## VPd₅ [C2/m]
DFT-r2SCAN results
volume: 14.7 Å³ per atom

## Y₅Si₂ [C2/m]
PET-OMat, harmonic, on a structure that the potential relaxed and DFT didn't results
frequency of the softest zone-centre optic mode with a machine-learning interatomic potential (negative when imaginary): 80 cm⁻¹
MLIP highest zone-center phonon frequency without the non-analytical correction: 273 cm⁻¹
lowest cell-doubling zone-boundary phonon frequency (MLIP, imaginary modes shown as negative): 34 cm⁻¹
frequency of the most unstable phonon mode with a machine-learned interatomic potential (negative, or 0 if all modes are stable): 0 cm⁻¹
highest phonon frequency from a machine-learned interatomic potential: 283 cm⁻¹
average phonon frequency from a machine-learning interatomic potential: 143 cm⁻¹

## GdOs₃B₂ [P6/mmm]
DFT-r2SCAN results
net magnetic moment μ: 1.12 μ_B/atom

## tetragonal MnV₂O₄ [I4₁/amd]
DFT-r2SCAN results
crystallographic density Dx: 4.82 g/cc
energy relative to competing phases: -44 meV per atom
cohesive energy Ec: 5.90 eV/atom
observed: MnV2O4 (cubic spinel, Fd-3m): density 4.76 g/cm³ (pycnometry)

## MnBr₂ [P3̄m1]
r2SCAN+U+rVV10 results
largest local moment: 4.57 Bohr magnetons
magnetic polarization J: 0.00 T
energetic preference for ferromagnetism over the lowest-lying alternative ordering: -1 meV per magnetic atom
observed: ordered moment 5 μB (trigonal, for Mn, 1.35 K)

## TiTcO₄ [I4₁md]
DFT-r2SCAN results
energy relative to competing phases: 10 meV per atom

## Cu3Au-type ZrIr₃
the RPA on the volume (on r2SCAN's orbitals) results
V0 (RPA): 15.43 Å³ per atom
observed: volume 15.33 Å³/atom (diffraction)

## Ni₂NbSi [Pmn2₁], no spin
DFT-r2SCAN results
heat of formation: -0.53 eV/atom

## ScGaO₂ [P2₁/c]
DFT-r2SCAN results
heat of formation: -2.78 eV/atom

## Er2Al3N5 [Pca21]
DFT-r2SCAN results
remark: 4f levels left out
computed Eg^dir: 0.93 eV

## MnRuO₃(SO₄) [P1̄]
r2SCAN+U+rVV10 results
heat of formation: -1.43 eV/atom

## MnHf₃Mo₈O₃₂ [R3̄m]
r2SCAN+U results
heat of formation: -2.25 eV/atom

## Ag₄NiTe₄ [P1̄]
r2SCAN+rVV10 results
remark: the magnetic order is undecided
net magnetic moment μ: 0.03 μ_B/atom

## Ca₂MnNbO₆ [P1], (100) surface
DFT-r2SCAN results
surface formation energy: 1.21 J m-2

## N₂S₃Cl [C2/m]
r2SCAN+rVV10 results
net magnetic moment μ: 0.00 μ_B/atom

## Ca₃IrO₆ [P2₁/c]
DFT-HSE06 results
computed band gap: 1.85 eV

## Fe2SiO4 [Fddd]
DFT-HSE06 results
computed band gap: 2.39 eV

## hexagonal perovskite Ba₅Ta₄O₁₅
DFT-r2SCAN results
shear elastic modulus: 67 GPa
elastic modulus: 171 GPa

## Ag₂MgO₂ [P3̄m1]
DFT-r2SCAN results
volume: 12.1 Å³ per atom

## Cu₂RhO₂F [R3̄m]
DFT-r2SCAN results
computed Eg^dir: 1.78 eV

## Ac₂SiO₅ [P2₁/c]
DFT-HSE06 results
computed band gap: 5.53 eV

## Mn₃Rh₃Si₂B [P6̄2m], (101̄0) surface
DFT-r2SCAN results
work function φ: 4.51 eV

## Ca2PbSnTeSe3 [Pmmm]
r2SCAN+rVV10 results
crystallographic density Dx: 5.61 g/cc
energy relative to competing phases: 78 meV per atom
cohesive energy Ec: 4.03 eV/atom
electronic DOS g(EF): 0.00 per eV per atom

## Co₂Al₂Si [P4̄c2], (102) surface, no spin
DFT-r2SCAN results
surface formation energy: 1.73 J m-2

## ZrB₃ [P6₃/mmc]
DFT-r2SCAN results
volume: 11.1 Å³ per atom

## GaPO₄ [P4̄3m]
DFT-r2SCAN results
B0: 234 GPa

## NiPd₂Ag₂ [R3̄m]
DFT-r2SCAN results
crystallographic density Dx: 10.70 g/cc
energy relative to competing phases: 63 meV per atom
cohesive energy Ec: 3.72 eV/atom
electronic DOS g(EF): 0.58 per eV per atom

## Li2Mn(O2)3 [R-3]
r2SCAN+U results
B0: 75 GPa

## SrCa₂LaMnFeNb₂O₁₂ [Cc]
r2SCANh results
computed Eg^dir: 1.84 eV
crystallographic density Dx: 5.30 g/cc
energy relative to competing phases: 22 meV per atom

## Cu9Ta16O48 [Fmmm]
DFT-r2SCAN results
remark: the magnetic order is undecided
net magnetic moment μ: 0.10 μ_B/atom

## Ba₄MnFeHfTaO₁₁F [P4₂/mmc]
DFT-r2SCAN results
crystallographic density Dx: 7.41 g/cc
cohesive energy Ec: 6.19 eV/atom

## LiMnVF₇ [Cc]
r2SCAN+U results
remark: not an altermagnet
current spin polarization along the optimal direction: 0.00 %
largest altermagnetic splitting between spin-up and spin-down bands: 0.00 eV
mean altermagnetic spin-splitting energy ⟨ΔE⟩: 0.000 eV